Computed values

orthorhombic SnGeTi2O8 [Pmmm, no. 47] / PBEsol / hole mass (harmonic mean over directions): 1.615 m_e
Mg2CdZnSe4 [R-3m] / mBJ (remark: doubtful) / hole mass (harmonic mean over directions): 0.720 m_e
Ca4GeN4 [P21/c] / r2SCAN (remark: doubtful) / hole mass (harmonic mean over directions): 1.218 m_e
tetragonal InGaB2N4 [P-42m, no. 111] / PBE / hole mass (harmonic mean over directions): 0.472 m_e / shear modulus (Hill average): 131.2 GPa / Young's modulus (Hill average): 328.7 GPa / elastic constant C11: 333.1 GPa / elastic constant C12: 153.4 GPa
tetragonal K2TaNbO6 [P4mm, no. 99], under uniaxial strain of -0.75% in the [100] direction / PBE (remark: doubtful) / hole mass (harmonic mean over directions): 1.528 m_e
rhombohedral Sc2In3Ga3O12 [R3, no. 146], same cell size and shape as Sc2Al3In3O12 / RPBE (remark: doubtful) / hole mass (harmonic mean over directions): 2.422 m_e
clinopyroxene MgGeO3, under uniaxial strain of +1.2% in the [001] direction / PBE / hole mass (harmonic mean over directions): 2.067 m_e
orthorhombic GeSi2 [Imma, no. 74] / PBE / hole mass (harmonic mean over directions): 0.174 m_e
tetragonal Na2Pb2Cl3I3 [P-4m2, no. 115], at 1 GPa / PBE / hole mass (harmonic mean over directions): 0.582 m_e
trigonal GeBi4Te7 [P-3m1, no. 164] / r2SCAN / hole mass (harmonic mean over directions): 0.084 m_e
α-Ga4GeO8 [C2/m], at 12 GPa / PBE (remark: doubtful) / hole mass (harmonic mean over directions): 3.810 m_e
tetragonal Pb2ZrSnO6 [P4/mmm, no. 123] / PBE / hole mass (harmonic mean over directions): 0.454 m_e
trigonal SnSiC2 [P-3m1, no. 164] / rev-vdW-DF2 (remark: doubtful) / hole mass (harmonic mean over directions): 0.776 m_e
orthorhombic PbGeSSe [Pmc2_1, no. 26] / LAK (remark: doubtful: it relaxed to a cell whose proportions differ from the given one's by over 8%) / hole mass (harmonic mean over directions): 1.403 m_e
CuH4NiO4 [P-1] / r2SCAN+rVV10 (remark: doubtful) / hole mass (harmonic mean over directions): 1.351 m_e
orthorhombic Cs2Pb2Br3I3 [Pmm2, no. 25] / PBE / hole mass (harmonic mean over directions): 0.196 m_e
Hf2ZrO6 [I4/mmm] / r2SCAN (remark: doubtful) / hole mass (harmonic mean over directions): 0.711 m_e
cubic CsPbBr3 [Pm-3m], +1.5% biaxial strain in the (001) plane / AM05 / hole mass (harmonic mean over directions): 0.171 m_e / mean in-plane stress, positive in tension: 0.726 GPa [measured: unstrained CsPbBr3 (Pnma): hole mass = 0.24 m_e (single crystal, angle-resolved photoelectron spectroscopy)]
monoclinic Ga6P5As [Cm, no. 8] / LDA / hole mass (harmonic mean over directions): 0.164 m_e
orthorhombic In4P3As [Amm2, no. 38] / PBEsol (remark: doubtful: the gap is so narrow that the bands may be inverted) / hole mass (harmonic mean over directions): 0.071 m_e
orthorhombic HfZr2TiO8 [C222, no. 21], (001)-plane biaxial strain: -3%, cell clamped out of plane / PBEsol (remark: doubtful) / hole mass (harmonic mean over directions): 2.395 m_e
tetragonal Ge2CO2 [I-4m2, no. 119] / LDA / hole mass (harmonic mean over directions): 0.610 m_e / shear modulus (Hill average): 62.01 GPa / Young's modulus (Hill average): 150.7 GPa / elastic constant C11: 353.4 GPa / elastic constant C12: 26.35 GPa
triclinic NaHZnP2O7 [P-1, no. 2], under uniaxial strain of -1.5% in the [100] direction / PBE (remark: doubtful) / hole mass (harmonic mean over directions): 3.302 m_e
orthorhombic Sr2HfTiO6 [Amm2, no. 38], under biaxial strain of +1% in the (001) plane / LDA / hole mass (harmonic mean over directions): 1.647 m_e